{"compound": "InGa5Al2As8", "space_group": "R3m", "method": "HSE", "calculated lowest direct band-gap energy E_dir [eV]": 1.018}
{"compound": "LiLaSe2", "space_group": "P-3m1", "method": "B3LYP", "calculated lowest direct band-gap energy E_dir [eV]": 3.296}
{"compound": "Ga4BAs5", "space_group": "I-4m2", "system": "ε_[100] = +1%, uniaxial", "method": "revPBE0", "calculated lowest direct band-gap energy E_dir [eV]": 1.786, "elastic strain energy [meV atom⁻¹]": 0.891, "uniaxial stress (tension positive) [GPa]": 1.339}
{"compound": "PbCdS2", "space_group": "P3m1", "system": "same cell size and shape as PbCdSe2", "method": "r²SCAN+rVV10", "calculated lowest direct band-gap energy E_dir [eV]": 1.716}
{"compound": "Ba2FeH6", "space_group": "Fm-3m", "method": "WC", "calculated lowest direct band-gap energy E_dir [eV]": 1.128}
{"compound": "RbY2InS4", "space_group": "P-6m2", "system": "biaxial ε∥ = -1%, (11-20) plane", "method": "DD-RSH-CAM", "calculated lowest direct band-gap energy E_dir [eV]": 3.353}
{"compound": "Cd5SeTe4", "space_group": "R3m", "method": "HSE", "calculated lowest direct band-gap energy E_dir [eV]": 1.230, "expt.": "Cd5SeTe4 (alloy, F-43m): band gap = 1.43 eV (photoluminescence)"}
{"compound": "PbSnTe2", "space_group": "R3m", "method": "revPBE0", "calculated lowest direct band-gap energy E_dir [eV]": 2.029}
{"compound": "RbScTe2", "space_group": "P63/mmc", "system": "+1.6% biaxial strain in the (0001) plane, other dimensions held", "method": "EV93", "calculated lowest direct band-gap energy E_dir [eV]": 1.593}
{"compound": "RbLiSnCl6", "space_group": "P312", "method": "r²SCAN+D3(BJ)", "calculated lowest direct band-gap energy E_dir [eV]": 3.632}
{"compound": "BeGaAlTe4", "space_group": "I-4", "system": "+0.8% biaxial strain in the (001) plane", "method": "GW (G0W0@PBEsol)", "calculated lowest direct band-gap energy E_dir [eV]": 2.438}
{"compound": "AsNO", "space_group": "I212121", "method": "HSE", "calculated lowest direct band-gap energy E_dir [eV]": 4.636}
{"compound": "YAsO3", "space_group": "R3m", "method": "rSCAN", "calculated lowest direct band-gap energy E_dir [eV]": 4.824}
{"compound": "K2HgSnSSe3", "space_group": "Cm", "method": "HSE", "calculated lowest direct band-gap energy E_dir [eV]": 1.685}
{"compound": "Nb3VO10", "space_group": "Pm", "method": "HSE06+D3(BJ)", "calculated lowest direct band-gap energy E_dir [eV]": 3.206}
{"compound": "Al6PAs2Sb3", "space_group": "P3m1", "system": "biaxial ε∥ = -0.75%, (0001) plane", "method": "M05", "calculated lowest direct band-gap energy E_dir [eV]": 1.617}